Within HSE06@PBE, otavite (CdCO₃) (+4.5% equibiaxial strain in (0001)) is found to have a theoretical smallest direct gap of 5.122 eV.
LiPt₂S₃ [R-3m, no. 166] was studied in PBEsol, where its theoretical smallest direct gap equals 0.776 eV.
ordered Ge₀.₅Si₀.₅O₂ [P-6m2, no. 187] was studied in HSE06@PBE, where its theoretical smallest direct gap equals 6.233 eV.
AgCuCl2 [P3m1] was studied in GLLB-SC, where its theoretical smallest direct gap equals 2.207 eV.
Within LDA, ordered CuIn₀.₅Ga₀.₅O₂ [P-3m1, no. 164] is found to have a theoretical smallest direct gap of 1.073 eV.
ordered In₀.₅Al₀.₅P₀.₅As₀.₅ [Pm, no. 6] (-1.5% axial strain in the [010] direction) was studied in r2SCAN, where its theoretical smallest direct gap equals 1.412 eV.
LaLiO₂ [P3m1, no. 156] was studied in LDA (VWN), where its theoretical smallest direct gap equals 1.886 eV.
In the lab, ZnSe (F-43m) shows a band gap of 2.58 eV (sphalerite, at Γ). Within GW (G0W0 from PBE), ZnSe is found to have a theoretical smallest direct gap of 2.404 eV.
ordered In₀.₂₅Ga₀.₅Al₀.₂₅P [Amm2, no. 38] (-1% equibiaxial strain in (100)) was studied in HSE06@PBE, where its theoretical smallest direct gap equals 2.114 eV.
Within HSE06@PBE, Bi₄PO₄Cl [C2/m, no. 12] (-3% (001) biaxial strain, out-of-plane dimension fixed) is found to have a theoretical smallest direct gap of 0.841 eV.
In experiments on unstrained NaNbO3 (Pbcm), the smallest direct gap is 4.45 eV (295 K, spectroscopic ellipsometry). NaNbO₃ [Pna2₁, no. 33] (+3% (001) biaxial strain, out-of-plane dimension fixed) was studied in PBE, where its theoretical smallest direct gap equals 2.658 eV.
Within PBEsol, ordered Mg₀.₂₅Hg₀.₂₅Zn₀.₅Te [P-4m2, no. 115] (-1.5% axial strain in the [100] direction) is found to have a theoretical smallest direct gap of 0.569 eV.